r2SCAN+rVV10 run on VW2B6 [R-3m] finished: magnetization M = 0.0 μB/atom
r²SCAN run on tetragonal Cu3In3Se2S4 [P-4m2] finished: shear modulus of elasticity = 26 GPa, modulus of elasticity in tension = 69 GPa
r²SCAN run on rock-salt HgS [Fm-3m] finished: atomic volume = 21 A^3/atom; vs observed: HgS (F-43m): volume 25.05 Å³/atom (diffraction)
r2SCAN+rVV10 run on rhombohedral Al6Sb4Te3 [R3] finished: a-axis lattice thermal conductivity at 300 K (r2SCAN, phonon BTE) = 9.77 W/(m K), lattice thermal conductivity along the b axis at 300 K (BTE, r2SCAN) = 9.77 W/(m K), lattice thermal conductivity along the c axis at 300 K (BTE, r2SCAN) = 9.46 W/(m K), cutoff MFP giving half of the total lattice thermal conductivity at 300 K by the BTE with the r2SCAN meta-GGA = 172.8 nm, isotopically pure average lattice thermal conductivity at 300 K (r2SCAN, BTE) = 9.98 W/(m K), four-phonon contribution to the total scattering rate of heat-carrying phonons at 300 K (BTE, r2SCAN) = 8.6 %
r²SCAN run on orthorhombic magnesium zirconium antimonide (MgZrSb) [Pnma], (210) face finished: surface formation energy = 0.8 J m-2
r²SCAN run on rhombohedral Hf4CN3 [R-3m] finished: bulk modulus K = 270 GPa
r2SCAN+D4 run on rhombohedral aluminum vanadium oxide (Al4V2O11) [R32] finished: atomic volume = 11 A^3/atom
r2SCAN+rVV10 run on simple cubic Bi [Pm-3m] finished: formation energy = 0.1 eV atom⁻¹
r2SCAN+rVV10 run on monoclinic Sr3Ag8TiNb3O13 [C2], (111) face finished: surface formation energy = 1.2 J m-2
r²SCAN run on HoTa3O6 [P6322] finished: formation energy = -3.0 eV atom⁻¹
r²SCAN run on L12 CoPt3 finished: formation energy = -0.1 eV atom⁻¹
r2SCAN+rVV10 run on wurtzite ZnSe [P63mc] finished: ρ_calc = 5.34 g cm⁻³, formation energy with respect to competing phases = -490 meV per atom, atomization energy per atom = 3.02 eV atom⁻¹; vs observed: density 5.26 g/cm³ (wurtzite, 300 K); ZnSe (phase not stated): cohesive energy 2.71 eV per atom (four-coordinate structure)
r²SCAN run on monoclinic AuPO4 [C2/c], (11-1) face finished: surface formation energy = 0.7 J m-2
Boltzmann equation in the hybrid HSE06, with Si's mass set to 72.6 run on tetragonal SnGeSi2 [I-42d], temperature: 300, mass of: Si, mass: 72.6 finished: ⟨κl⟩ (300 K, BTE, HSE06, one element assigned a different mass) = 34.64 W/(m K), largest eigenvalue of the κl tensor at 300 K (Peierls–Boltzmann equation, HSE06, mass of one species rescaled) = 35.68 W/(m K), lattice thermal conductivity along the least conductive direction at 300 K (BTE, HSE06, atomic mass of one element changed) = 32.55 W/(m K), κph along the most conductive direction divided by κph along the least conductive at 300 K (Peierls–Boltzmann equation, HSE06, one element's mass artificially changed) = 1.10, average κL without isotope scattering at 300 K (HSE06 BTE, one element's mass modified) = 36.78 W/(m K), mean relative phonon linewidth at 300 K (BTE, HSE06, one element's mass changed) = 0.40 %
r2SCAN+rVV10 run on orthorhombic rhodium hydride (RhH3) [Immm] finished: magnetization M = 0.0 μB/atom
vdW-DF-cx run on monoclinic iridium telluride (IrTe4) [P2/m] finished: formation energy = -0.1 eV atom⁻¹